First-principles data

NaLiCO3 (space group P-62m) by r2SCAN → ρ_calc 2.26 g/cc, energy relative to competing phases 13 meV per atom, cohesive energy of the solid 5.07 eV/atom
Tl2Ir2O7 (space group Fd-3m) by r2SCAN → ρ_calc 11.24 g/cc, energy relative to competing phases -52 meV per atom, cohesive energy of the solid 4.38 eV/atom, Fermi-level density of states 0.28 per eV per atom
Ag₃AsSe₄ (space group #31), neutral silver vacancy defect (VAg) by r2SCAN+rVV10 → total magnetic moment difference (cell with one vacancy minus perfect cell) 0.00 Bohr magnetons
CuIn₂Sc (space group #139), (001) slab by BEEF-vdW, on RPBE's structures → energy of adsorption Ead of hydrogen at the BEEF-vdW level 0.12 eV, energy of adsorption Ead of sulfur at the BEEF-vdW level -2.19 eV, ΔE_H* − ΔE_S* from BEEF-vdW 2.31 eV
Al₁₅C₈Re (space group #156) by r2SCAN (remark: the magnetic order is undecided) → site magnetic moment (max.) 0.38 Bohr magnetons, magnetisation μ0M 0.03 T, abs(P(EF)) 6 %, energy advantage of parallel spin alignment over the best alternative arrangement 0.0 meV per magnetic atom
Ga₃Hf₃Nb₂ (space group #193) by r2SCAN, quasi-harmonic to first order → thermal expansion coefficient along the c axis at 300 K calculated with r2SCAN 6.2 ×10⁻⁶ K⁻¹
Fe5Co4 (space group I4/mmm), (110) surface by RPBE → RPBE ΔE_ads(*H) -0.46 eV, RPBE-calculated adsorption energy E_ads for CH₃ 0.65 eV, RPBE adsorption energy of H relative to that of CH₃ -1.11 eV
O₄Sn₂Ti (space group #135) by evGW0 → calculated Eg 2.66 eV [experimental value: band gap = 1.5 eV (powder, surface photovoltage spectroscopy)]
zinc blende cadmium selenide by r2SCAN → shear elastic modulus 15 GPa, E 42 GPa [experimental value: CdSe (F-43m): Young's modulus = 53 GPa (film, on GaSb (211)B substrate, nanoindentation); CdSe (P63mc): shear modulus = 15.3 GPa]
hexagonal antiperovskite Ba₃BiN, (112̄0) slab by r2SCAN → surface energy σ 0.57 J m-2
AgBr₃Pb (space group #63), (021) slab by r2SCAN+rVV10 (remark: may be polar) → surface energy σ 0.50 J m-2
iron phosphate-II by HSE06 → calculated Eg 3.45 eV
CuOY₃ (space group #63) by PBEsol → E_form -1.31 eV/atom
Hg₂MgTe₃ (space group #9), (010) slab by r2SCAN+rVV10 → surface energy σ 0.31 J m-2
HfMg₄N₁₂Ta₇ (space group #162), neutral nitrogen vacancy defect (VN), N-rich conditions by r2SCAN → defect formation enthalpy ΔHf 3.62 eV
CCuLiO₃ (space group #73), (010) slab by r2SCAN → surface energy σ 0.23 J m-2